Simulation summary

SrPtAl₂Si [No. 42]
functional: r2SCAN
theoretical energy band gap: 0.00 eV

Ta₄Mo₃ [No. 166], (0001) face, film thickness 6.5 Å
functional: HSE06
theoretical energy band gap: 0.00 eV

AgSbS₂ [No. 13], (100) face, film thickness 9.8 Å
functional: HSE12
theoretical energy band gap: 2.11 eV
experiment: bulk AgSbS2 (phase not stated): band gap = 1.72 eV

YCoGe₂ [No. 63], (001) face, film thickness 6.1 Å
functional: SOGGA
theoretical energy band gap: 0.00 eV

Ti₂Pt₂GaSb [No. 122]
functional: HSE06
theoretical energy band gap: 1.42 eV

CaWO₄ [No. 141], (100) face, film thickness 11.0 Å
functional: PBEsol
theoretical energy band gap: 4.28 eV

Mg₃Cd₂HgTe₆ [No. 8]
functional: GW (G0W0 from HSE06)
theoretical energy band gap: 2.18 eV

Ba₂Cu₂O₃ [No. 12], (100) face, film thickness 19.4 Å
functional: HSE06
theoretical energy band gap: 3.22 eV

Ba₂Ca₇Se₃Te₆ [No. 8]
functional: r²SCAN0
theoretical energy band gap: 3.20 eV

delta-Pd₂Al₃, (11-20) face, film thickness 8.4 Å
functional: HSE06
theoretical energy band gap: 0.00 eV

Bi₅SbS₄Te₅ [No. 8]
functional: HSE06+D3(BJ)
theoretical energy band gap: 1.14 eV

CaMgSb₂ [No. 59], (100) face, film thickness 6.5 Å
functional: HSE06
theoretical energy band gap: 0.00 eV

Au₆Ag₅Sn [No. 12], (010) face, film thickness 13.1 Å
functional: HSE12s
theoretical energy band gap: 0.00 eV

CdZn₂Se₂Te [No. 156], (11-20) face, film thickness 4.2 Å
functional: HSE06
theoretical energy band gap: 3.10 eV

AuAl [No. 129], (110) face, film thickness 10.0 Å
functional: PBEsol
theoretical energy band gap: 0.00 eV
experiment: bulk AuAl (monoclinic B31, P21/m): band gap = 0 eV (metallic, no gap)

Pd5Au4Ag2 [P-1], (100) surface, 4.8 Å film
functional: HSEsol
theoretical energy band gap: 0.00 eV

Fr2HgF2Cl2 [I4/mmm]
functional: HISS
theoretical energy band gap: 4.39 eV

MgAuIn, (110) film, about 9 Å thick
functional: HSE06
theoretical energy band gap: 0.00 eV

W₂Mo₃S₆Se₄ [No. 8]
functional: HISS+SOC
theoretical energy band gap: 1.50 eV

Ag₇Cu₂ [No. 12]
functional: HSE06
theoretical energy band gap: 0.00 eV

YScCu2O2Se2 [P4mm]
functional: WC
theoretical energy band gap: 1.11 eV

Hf₃Zr₂S₂Se₈ [No. 8], two-dimensional (2D) nanosheet, 1 layer thick
functional: LDA
theoretical energy band gap: 0.61 eV

KFeCl₄ [No. 14], (001) face, film thickness 4.9 Å
functional: r²SCAN+rVV10
theoretical energy band gap: 2.37 eV

Pd₄Ag [No. 166], (10-11) face, film thickness 7.1 Å
functional: HSE06
theoretical energy band gap: 0.00 eV

Hf₂ZnIn, slab model of the (110) surface, approximately 8 Å thick, with Ga on the outermost In sites
functional: HSE06
theoretical energy band gap: 0.00 eV

Pd₅S₂ [No. 15], (001) face, film thickness 5.3 Å
functional: HSE06
theoretical energy band gap: 0.00 eV

gamma-InSe, two-dimensional (2D) nanosheet, 3 monolayers
functional: HSE06+D3
theoretical energy band gap: 1.58 eV
experiment: InSe (gamma, layered, R3m): optical gap = 1.9 eV (few layers, 2 layers, photoluminescence)

Ta₃Mo₂Fe [No. 123], (101) face, film thickness 9.0 Å
functional: HISS
theoretical energy band gap: 0.00 eV

CaO₂, slab model of the (001) surface, around 14 Å in thickness
functional: HSE06
theoretical energy band gap: 3.98 eV

Co₂Ni₂GeSi₃ [No. 42], (110) face, film thickness 11.0 Å
functional: r2SCAN
theoretical energy band gap: 0.00 eV

Sc₄SbTeS₃ [No. 8]
functional: HSE06
theoretical energy band gap: 0.00 eV

CsSr₂SbO₅ [No. 71]
functional: HSE12
theoretical energy band gap: 4.65 eV